| Formula | Space group | Theory | Cell volume per atom [Å³/atom] | expt. |
|---|---|---|---|---|
| LaPO₄ | I4₁/a | DFT-r2SCAN | 12 | LaPO4 (P21/c): volume = 12.66 Å³/atom (diffraction) |
| Na2PdCl4 | C2/m | r²SCAN+rVV10 | 23 | Na2PdCl4 (P4/ncc): volume = 24.56 Å³/atom (diffraction) |
| Na₂Li₃Cu₂Ge₂ | P3̄m1 | DFT-PBE | 17 | - |
| BaAuSi | P6̄m2 | DFT-r2SCAN | 27 | - |
| RuBi₄I₂ | I4/m | rev-vdW-DF2 | 34 | - |
| HfH | R3̄m | DFT-r2SCAN | 13 | - |
| BaAl₄S₇ | P6₃mc | DFT-r2SCAN | 23 | BaAl4S7 (Pmn21): volume = 22.61 Å³/atom (293 K, diffraction) |
| Li₂NiSb | F4̄3m | DFT-r2SCAN | 14 | - |
| Ac2O2Te | I4/mmm | DFT-r2SCAN | 25 | - |
| YOTeBr | P4/nmm | r²SCAN+rVV10 | 24 | - |
| BaSr₃Pd | Pm3̄m | DFT-r2SCAN | 47 | - |
| CaB₅As | P4mm | DFT-r2SCAN | 13 | - |
| MgPd₂Sn₂ | P3̄m1 | DFT-PBEsol | 19 | - |
| Li₂GeBr₄ | Pnma | r²SCAN+rVV10 | 26 | - |
| BaPdSb | Pnma | DFT-r2SCAN | 27 | - |
| Rb₄Au₃ | I4̄3d | DFT-r2SCAN | 39 | - |
| BiTeF | P3m1 | vdW-DF3-opt2 | 25 | - |
| RbK₂F₇ | C2/m | r²SCAN+rVV10 | 16 | - |
| K₃RhH₄F₁₀ | P1̄ | r²SCAN+rVV10 | 13 | - |
| Cd₂SiO₄ | I4/mmm | DFT-HSE06 | 10 | - |
| Li2PdAu | I-4m2 | DFT-r2SCAN | 15 | - |
| Ti₂Ni₄P₃ | Amm2 | DFT-PBEsol | 12 | - |
| HgO₂ | C2/m | rev-vdW-DF2 | 16 | HgO2 (Pbca): volume = 14.62 Å³/atom (diffraction) |
| YZn₂Ga₆P₈ | R3̄m | DFT-r2SCAN | 20 | - |